Simulation summary

According to WC, γ-NOTa has a calculated bandgap energy of 2.18 eV. Experimentally, it has an optical gap of 2.15 eV (roughly, at an unstated temperature).
According to rVV10, CH4Sb2Te in P21212, #18 (at 0.5 GPa) has a calculated bandgap energy of 0.22 eV.
At the optPBE-vdW level, Ag2CdSiTe4 in Ama2, #40 shows a calculated bandgap energy of 0.00 eV.
At the WC level, Pb3SnSe4 in Cmmm shows a calculated bandgap energy of 0.00 eV.
According to DFT-LDA, C8H6BrN3O2 in P-1 (+2.4% biaxial strain in the (001) plane, other dimensions held) has a calculated bandgap energy of 2.87 eV.
According to HSE06 hybrid DFT, NiO6Sr2U in Fm-3m, #225 has a calculated bandgap energy of 3.19 eV.
According to DD-RSH-CAM, InGa3Al4N8 in P3m1 (+2.25% uniaxial strain along [0001]) has a calculated bandgap energy of 2.80 eV.
According to DD-RSH-CAM, β-beryllium oxide ((100) biaxial strain, ε = +1%) has a calculated bandgap energy of 11.25 eV. In the lab, unstrained BeO (wurtzite, P63mc) shows a band gap of 10.63 eV (77 K, direct).
According to HSE06 hybrid DFT, YTiTaO6 (yttrium titanium tantalate) in P42nm, #102 has a calculated bandgap energy of 3.79 eV.
At the vdW-DF level, 6H-ZnS in P63mc (+2% biaxial strain in the (10-10) plane) shows a calculated bandgap energy of 1.80 eV. As measured, unstrained ZnS (6H, P63mc) has a band gap of 3.84 eV.
According to HSEsol, FeI4Li in P2/m, #10 has a calculated bandgap energy of 0.82 eV.
At the rVV10 level, CuGeLa in P-6m2, #187 shows a calculated bandgap energy of 0.00 eV.
According to HSE06 hybrid DFT, Co4GeMn2Si in P4/mmm, #123 has a calculated bandgap energy of 0.00 eV.
At the DFT (PBEsol) level, As2AuIn3Se2 in P-4m2, #115 shows a calculated bandgap energy of 0.00 eV.
At the r²SCAN50 level, F4MnZn in Pnc2, #30 (remark: not the ground state) shows a calculated bandgap energy of 8.35 eV.
According to r2SCAN meta-GGA, Al4Ge2La2Rh in I4/mmm, #139 has a calculated bandgap energy of 0.00 eV.
At the HSE06+D3(BJ) level, CH2ClI in Pna21, #33 shows a calculated bandgap energy of 4.68 eV.
At the SCAN0 level, ramsdellite titanium dioxide (ε_[001] = +2.4%, uniaxial) shows a calculated bandgap energy of 5.20 eV. In the lab, unstrained TiO2 (I41/amd) shows a band gap of 3.4 eV.
According to r2SCAN meta-GGA, Rh5GaAs in P4/mmm (on the lattice of Pt5GaAs) has a calculated bandgap energy of 0.00 eV.
According to vdW-DF-cx, Ca3SiO in Pnma (remark: doubtful: the gap is so narrow that the bands may be crossed or inverted) has a calculated bandgap energy of 0.08 eV. In experiments on it, the band gap is 0.87 eV (powder, diffuse reflectance).
At the HSE06 hybrid DFT level, HgS3Se2Zn4 in Imm2, #44 shows a calculated bandgap energy of 2.03 eV.
According to HSE06 hybrid DFT, BiCa2InS5 in Cmc21, #36 has a calculated bandgap energy of 2.42 eV.
At the DFT (PBEsol) level, Bi4SSeTe4 in P2/m, #10 shows a calculated bandgap energy of 0.21 eV.
According to r2SCAN meta-GGA, Fe6CGe2 in P-62m has a calculated bandgap energy of 0.00 eV.